r2SCAN predicts that a (10-14)-oriented YSiO surface (space group R-3m, No. 166) (remark: on (10−14), with the saddle 0.01 eV below the gas) has a r²SCAN barrier height Eb for dissociative chemisorption of gaseous NH₃ of 0.00 eV.
a search for hops corrected in HSE06 (with a learned potential, which alone relaxed some or all structures) predicts that Li₇Fe₁₁O₂₀ (space group C2/m, No. 12) (ion: Li, by: vacancy, directions: 1) has a HSE06 hybrid-functional diffusion barrier of lithium vacancies along the easiest route of 0.06 eV.
In the lab, ZnSnO3 (R3c) shows a band gap of 3.4 eV. r2SCANh predicts that LN-type zinc tin trioxide has a theoretical minimum direct band gap of 3.00 eV, a theoretical Eg^SOC of 2.99 eV, a ρ of 6.93 g/cm^3 and a ΔE vs. competing phases of 32 meV atom⁻¹.
r2SCAN gives KZr2AsN2 (space group P-3m1) a modulus of rigidity (G) of 62 GPa and a Young's modulus of 155 GPa.
r2SCAN predicts that Zr3W2C4 (space group P-3m1) has a ρ of 9.96 g/cm^3, a ΔE vs. competing phases of 75 meV atom⁻¹, a cohesive energy of 7.68 eV per atom and a density of states at the Fermi level of 0.30 per eV per atom.
r2SCANh predicts that PbCu₁₂Zn₆Ge₅S₂₄ (space group C2, No. 5) has a theoretical bandgap of 1.3 eV.
r2SCAN predicts that Pd₄Be₃Si (space group Im-3m, No. 229) has an enthalpy of formation of -0.5 eV per atom.
the study of a defect (r2SCAN+rVV10, along one configuration coordinate) gives Sb_Te in SrCa₂Te₂I₂ (space group R-3m, No. 166) an acceptor-related photoluminescence bandwidth (room temperature) of 0.36 eV and a Huang-Rhys factor of the defect of 22.0.
Experimentally, Na3SbS4 (P-421c) has a volume of 23.39 Å³/atom (diffraction). LDA gives sodium tetrathioantimonate (Na₃SbS₄) (space group C2, No. 5) a cell volume per atom of 24 Å^3/atom.
r2SCAN+rVV10 gives thallium magnesium trifluoride (TlMgF₃) (space group P6₃/mmc, No. 194) a cell volume per atom of 14 Å^3/atom.
r2SCAN+U gives Mn7VSi16O40 (space group P1) (remark: the magnetic order is undecided) a highest magnetic moment on any atom of 4.20 μ_B, a magnetization of 0.04 T and an E(lowest non-FM order) − E(FM) of -2.7 meV per magnetic atom.
r2SCAN predicts that a (0 0 1)-oriented VRu₃ surface (space group P2₁/m, No. 11) has an E_surf of 2.1 J/m².
r2SCAN gives Ba₂Zr₇O₁₆ (space group P6₃/m, No. 176) a ρ of 5.89 g/cm^3, a ΔE vs. competing phases of 71 meV atom⁻¹ and a cohesive energy of 7.17 eV per atom.
HSE06 predicts that Tl₂GaCl₉ (space group C222₁, No. 20) has a theoretical bandgap of 2.4 eV.
r2SCAN gives Co₂Zn₂N (space group P4/mmm, No. 123) an enthalpy of formation of 0.2 eV per atom.
r2SCAN predicts that a (0001)-oriented Pb₃Th₂Zr₄N₄ surface (space group P6₃/mmc, No. 194) has an E_surf of 0.1 J/m².